Computed values

[DFT (LDA)] antifluorite K2Te: volume = 41.3 Å³ per atom [experimental value: volume = 46.50 Å³/atom (diffraction)]
[PET-OMat-S (machine-learned potential)] Y2SSe2 (P-6m2), -1% biaxial strain in the (0001) plane: volume = 29.5 Å³ per atom
[DFT-r2SCAN] TaNbP2O10 (Pm, No. 6): volume = 12.3 Å³ per atom
[DFT-PBEsol] CdHgBe2S4 (P3m1): volume = 19.2 Å³ per atom
[PBE+U] NaCuNiO2 (Pnma): volume = 12.6 Å³ per atom
[DFT-PBEsol] In3GaTe4 (I422, No. 97): volume = 29.4 Å³ per atom
[PET-OMAD-S (machine-learned potential)] Ag11CuSn4 (Fmm2, No. 42), (010)-plane biaxial strain: +1.5%: volume = 18.0 Å³ per atom
[PET-MAD-S 1.6 (machine-learned potential)] InGa2Sb3 (P3m1), at 1.5 GPa: volume = 30.0 Å³ per atom
[PBEsol+D3(BJ)] cubic SrF2: volume = 15.5 Å³ per atom [experimental value: volume = 15.54 Å³/atom (diffraction)]
[PBEsol+D3(BJ)] ScGaZnO4 (R3m, No. 160): volume = 11.0 Å³ per atom
[CHGNet 0.3.0 (machine-learned potential)] K2Br3 (R-3c), at 4 GPa: volume = 30.1 Å³ per atom
[MACE-MPA-0 (machine-learned potential)] CuS (P4_2/mmc, No. 131), under uniaxial strain of +0.5% in the [110] direction: volume = 18.0 Å³ per atom [experimental value: unstrained CuS (P63/mmc): volume = 16.96 Å³/atom (295 K, diffraction)]
[rigid-ion Morse (force field)] CaMgO2 (Imma, No. 74): volume = 11.8 Å³ per atom
[PET-OMAD-S (machine-learned potential)] ε-Ag3Sn (Pmmn, No. 59): volume = 18.1 Å³ per atom [experimental value: volume = 18.49 Å³/atom (diffraction)]
[DFT-r2SCAN] Sr2ZrTiO6 (Fm-3m, No. 225): volume = 13.1 Å³ per atom
[PBE+D3] AlB3N4 (Pmm2): volume = 10.4 Å³ per atom
[DFT-r2SCAN] Al2AsN (P-4m2): volume = 15.6 Å³ per atom
[DFT-r2SCAN] TiTaVN3 (Imm2, No. 44): volume = 9.7 Å³ per atom
[DFT-PBE] In4Al4P4Sb3As (R3m, No. 160), (0001)-plane biaxial strain: -1%: volume = 26.9 Å³ per atom
[DFT-PBEsol] Ni2AuAg (Pmm2, No. 25), under uniaxial strain of -2% in the [100] direction: volume = 13.7 Å³ per atom
[SevenNet-l3i5 (machine-learned potential)] rock salt GeS: volume = 20.2 Å³ per atom [experimental value: GeS (Pnma): volume = 20.54 Å³/atom (diffraction)]
[DFT-r2SCAN] Li3Ag3Sn2 (R3m, No. 160), under uniaxial strain of +1% in the [1-100] direction: volume = 17.8 Å³ per atom
[MACE-MPA-0 (machine-learned potential)] Li3Mn3SbO8 (C2/m, No. 12), (001)-plane biaxial strain: +1.2%: volume = 11.4 Å³ per atom
[GFN1-xTB (tight binding)] Cu (Fm-3m): volume = 14.0 Å³ per atom [experimental value: volume = 11.81 Å³/atom (diffraction)]
[optB88-vdW] SbBN2 (P-6m2): volume = 12.5 Å³ per atom
[DFT (LDA)] Ag2FCl (P4/mmm, No. 123): volume = 16.5 Å³ per atom
[MACE-MPA-0 (machine-learned potential)] La3Si2N3O4 (Immm, No. 71): volume = 12.1 Å³ per atom
[PET-OMat-S (machine-learned potential)] SnSi3Ge4 (Pmm2, No. 25), (001)-plane biaxial strain: +1%: volume = 24.0 Å³ per atom
[MACE-MPA-0 (machine-learned potential)] MnFe4Pt2Ni3 (Pm, No. 6), under uniaxial strain of -1% in the [010] direction: volume = 12.7 Å³ per atom
[DFT-PBEsol] LuAg2In (Fm-3m, No. 225): volume = 19.6 Å³ per atom
[WC] cubic PbTiO3: volume = 12.1 Å³ per atom [experimental value: PbTiO3 (P4mm): volume = 12.68 Å³/atom (298 K, diffraction)]
[DFT-PBEsol] InGa (Pm-3m, No. 221): volume = 22.0 Å³ per atom